{"formula": "Ti₄MoAl₃", "sg": "Cm", "xc": "PET-OMAD-S (machine-learned potential)", "B_0 [GPa]": 121}
{"formula": "CuPt-ordered Ga2PAs", "sg": "R3m", "xc": "PBE0@PBE", "calculated VBM–CBM gap [eV]": 2.47, "experiment": "Ga2PAs (alloy, F-43m): band gap = 2.0 eV (300 K)"}
{"formula": "WMn", "sg": "Cmmm", "xc": "GGA-PBE", "unit-cell edge length a [angstrom]": 3.137, "b lattice parameter [angstrom]": 4.318, "unit-cell edge length c [angstrom]": 4.105, "density [g/cm³]": 14.26, "average nearest-neighbor distance [angstrom]": 2.583, "minimum distance from W to any other atom [angstrom]": 2.583}
{"formula": "YCI", "case": "sheet, -1.2% biaxial strain in its plane", "xc": "revPBE", "E_vac − E_F [eV]": 4.23}